Simulation summary

[HSE] lithium indium diselenide (space group R-3m, no. 166): calculated VBM–CBM gap = 1.6 eV; vs measured: LiInSe2 (Pna21): band gap = 2.83 eV (300 K, UV-vis-NIR transmission)